Q: What does r²SCAN+rVV10 give for C14H8Br2S2 in C2/c?
A: The volume per atom is 11.9 Å3/atom.

Task: estimate the r²SCAN result for Y3PdO6 in R-3.
Answer: volume per atom 14.2 Å3/atom

Task: estimate the r²SCAN result for BaPt5Ga2 in Immm.
Answer: volume per atom 18.4 Å3/atom

Q: What does r²SCAN give for Ho2AlSi2 in Immm?
A: The volume per atom is 19.9 Å3/atom.
When Ho2AlSi2 (Immm) is measured, the volume is 19.78 Å³/atom (diffraction).

Task: estimate the r²SCAN+rVV10 result for K6NbP4 in P63mc.
Answer: volume per atom 32.1 Å3/atom

Task: estimate the r²SCAN+U result for LaMo2O6 in P21.
Answer: volume per atom 14.0 Å3/atom

Task: estimate the r²SCAN result for LiPaU2S4 in P2/m.
Answer: volume per atom 21.1 Å3/atom

Task: estimate the r²SCAN result for Hf2ZrCo2 in P4/mbm.
Answer: volume per atom 17.3 Å3/atom

Q: What does r²SCAN give for CuZn2Ga6 in R3?
A: The volume per atom is 17.1 Å3/atom.

Task: estimate the r²SCAN result for CeAlGeO in P4/nmm.
Answer: volume per atom 18.9 Å3/atom

Q: What does r²SCAN give for VRh2Zn in Fm-3m?
A: The volume per atom is 13.4 Å3/atom.

Q: What does r²SCAN+rVV10 give for CaCuCl3 in C2/c?
A: The volume per atom is 23.8 Å3/atom.

Task: estimate the r²SCAN result for Sr12Ca3Mg in P4/mmm.
Answer: volume per atom 51.4 Å3/atom

Q: What does r²SCAN+rVV10 give for RbK5Br6 in C2/m?
A: The volume per atom is 35.8 Å3/atom.

Q: What does r²SCAN give for KIr2O6 in P-31m?
A: The volume per atom is 15.3 Å3/atom.

Q: What does r²SCAN+U give for SrCo3Pd4O12 in Im-3?
A: The volume per atom is 10.7 Å3/atom.

Q: What does r²SCAN+rVV10 give for NH4B5O6(OH)4·2H2O in Aea2?
A: The volume per atom is 9.2 Å3/atom.
As measured, it has a volume of 9.50 Å³/atom (93 K, diffraction).

Q: What does r²SCAN give for NbFeRu2 in P4/mmm?
A: The volume per atom is 14.6 Å3/atom.

Task: estimate the r²SCAN result for dysprosium niobate in I41/a.
Answer: volume per atom 12.3 Å3/atom

Task: estimate the r²SCAN+rVV10 result for CsLaGeI6 in P312.
Answer: volume per atom 49.0 Å3/atom

Q: What does r²SCAN give for CuAgAl in C2/m?
A: The volume per atom is 14.5 Å3/atom.

Q: What does r²SCAN give for ordered BaGa0.5Al1.5 in Pmm2?
A: The volume per atom is 30.6 Å3/atom.

Q: What does r²SCAN give for Y2V4Ga3C3 in C2/c?
A: The volume per atom is 13.9 Å3/atom.

Task: estimate the r²SCAN+U result for MnCr2NbO8 in Cmmm.
Answer: volume per atom 10.1 Å3/atom

Q: What does r²SCAN+rVV10 give for SrAg3Se3 in R-3?
A: The volume per atom is 25.0 Å3/atom.

Task: estimate the r²SCAN+rVV10 result for C22H18CuEr2N2O18 in P-1.
Answer: volume per atom 9.9 Å3/atom

Q: What does r²SCAN give for Li2Cu2HfS4 in C2/m?
A: The volume per atom is 16.9 Å3/atom.

Q: What does r²SCAN+rVV10 give for CsPbGaTe3 in Cmcm?
A: The volume per atom is 37.9 Å3/atom.

Task: estimate the r²SCAN result for Ir3Zn2 in R-3m.
Answer: volume per atom 13.9 Å3/atom

Task: estimate the r²SCAN result for Pd2Pt12B5 in C2/m.
Answer: volume per atom 13.7 Å3/atom

Task: estimate the r²SCAN result for SrMg2Ir4Si4 in I-42m.
Answer: volume per atom 17.9 Å3/atom

Q: What does r²SCAN give for Sr2MgIr4Ga3 in P-4m2?
A: The volume per atom is 19.2 Å3/atom.